Compound & Symmetry & measured & Theory & Bulk modulus [GPa] \\
\hline
cubic Sr$_4$Ga$_6$O$_{12}$Se & I$\bar{4}$3m & - & DFT-r2SCAN & 81 \\
MgGe2O5 & P-1 & - & r2SCAN+rVV10 & 164 \\
KBe4P3 & P4/mmm & - & DFT-r2SCAN & 56 \\
olivine-type NaErGeO$_4$ & - & - & DFT-r2SCAN & 101 \\
α-SrSiO3 & C2/c & SrSiO3 (Pm-3m): bulk modulus = 211 GPa (diamond-anvil cell P-V data) & DFT-r2SCAN & 80 \\
FeNiAs4 & P2/m & - & DFT-r2SCAN & 127 \\
hexagonal Tb$_{10}$In$_3$Sb$_3$ & P$\bar{6}$2m & - & r2SCAN+rVV10 & 66 \\
monoclinic Ba$_4$CaCu$_2$Cr$_4$F$_{28}$ & C2 & - & r2SCAN+U & 49 \\